Simulation summary

BaSnN2 [P4/nmm]; HSE06 hybrid DFT; lowest Γ-point phonon frequency excluding acoustic modes (imaginary reported as negative) 80.83 1/cm
trigonal Zn2Ni2LaMg [P-3m1]; DFT (PBEsol); incompressibility 87 GPa
NiCo2Pt [P4/mmm]; DFT (PBEsol); elastic tensor component C12 202.1 GPa; elastic tensor component C13 180.1 GPa; elastic tensor component C33 355.9 GPa; elastic tensor component C44 159.8 GPa; largest on-site spin moment 1.808 μ_B; isotropic Poisson ratio (VRH) 0.282
monoclinic AlCdSiN3 [P2_1]; r2SCAN+rVV10; V/N 11 Å3/atom
hexagonal Mo4SiC2P [P-6m2]; HSE06 hybrid DFT (remark: doubtful: it includes the strain energy of another functional's geometry); ΔH_f -0.1 eV atom⁻¹
trigonal ZnYMgGe2 [P3m1]; MACE-MPA-0 (machine-learned potential); incompressibility 68 GPa
α-TeO2 [P4_12_12], uniaxial [100] strain of +2.4%; r2SCAN meta-GGA; c lattice constant 7.703 Å; ρ 5.855 g/cm^3; average distance from each atom to its closest neighbor 1.884 Å; shortest O–neighbor distance in the first coordination shell 1.883 Å; largest O–ligand distance in the first coordination shell 2.130 Å; average lateral strain -1.105 %; vs lab value: unstrained TeO2 (paratellurite, P41212): density 5.99 g/cm³ (298 K); unstrained TeO2 (paratellurite, tetragonal, P41212): a = 4.81, c = 7.613 Å
Hf2Ta3VC6 [P3m1]; LDA (VWN); average DOS within approximately ±0.4 eV of the Fermi level 0.318 states/eV per atom
orthorhombic GaLaO3 [Pnma], shear strain of +1.2% between the [100] and [010] directions; r2SCAN meta-GGA; theoretical band gap 4.4 eV; vs lab value: unstrained GaLaO3 (Pnma): band gap 4.4 eV
triclinic GaInCuAuTe2Se2 [P1]; DFT (PBEsol); incompressibility 58 GPa
Pd4Mo [R-3m]; optB86b-vdW; average DOS within approximately ±0.2 eV of the Fermi level 0.759 states/eV per atom
In6AlSb7 [I-4m2]; revM11 (remark: doubtful: the k-mesh, or the interpolation on it, may be too coarse); theoretical minimum direct band gap 6.234 eV
triclinic CuC2NH2Br [P-1]; rVV10; V/N 14 Å3/atom; vs lab value: volume 13.89 Å³/atom (120 K, diffraction)
monoclinic Sn2SrAs2 [C2/m]; PET-OMAD-S (machine-learned potential); V/N 27 Å3/atom; vs lab value: Sn2SrAs2 (R3m): volume 27.27 Å³/atom (diffraction)
tetragonal Rh3Hf2Y [P4/mmm]; WC; average DOS within approximately ±0.2 eV of the Fermi level 0.812 states/eV per atom
MgZnS2 [R3m], -4.5% biaxial strain in the (0001) plane; PBEsol+D3(BJ); V/N 20 Å3/atom
rhombohedral KNbO3 [R3m], -1% biaxial strain in the (0001) plane; r2SCANh; theoretical band gap 3.4 eV
cubic AlPt3, biaxial ε_∥ = +1.6%, (110) plane; HSE06 hybrid DFT; theoretical band gap 0.0 eV
NbV5Ir2 [P-4m2]; r2SCAN+SOC; ΔH_f -0.5 eV atom⁻¹
trigonal Au2ScYGe2 [P3m1], ε_biax = +1.6% in the (0001) plane, all other strains zero; DFT (PBEsol) (remark: doubtful: the average over energy may be far from the value at the Fermi level itself, and can even change the other way); average DOS within approximately ±0.2 eV of the Fermi level 0.263 states/eV per atom
B1 ZnO; LDA (VWN); theoretical band gap 0.9 eV; vs lab value: ZnO (phase not stated): band gap 3.37 eV (intrinsic ZnO)
tetragonal Ga2CuIr2CoTi2 [P-4m2]; MACE-MPA-0 (machine-learned potential); polycrystalline shear modulus in the Voigt-Reuss-Hill approximation 40.21 GPa; Young's modulus E in the Hill approximation 112.9 GPa; elastic tensor component C11 296.8 GPa; elastic tensor component C12 106.9 GPa; elastic tensor component C13 188.5 GPa; elastic tensor component C33 210.5 GPa
orthorhombic InTi3C [Cmmm], in the Ti3InN lattice; HSEsol+SOC; average DOS within approximately ±0.2 eV of the Fermi level 0.368 states/eV per atom
tetragonal YMg2Si2 [P4/mmm]; r2SCAN meta-GGA; V/N 20 Å3/atom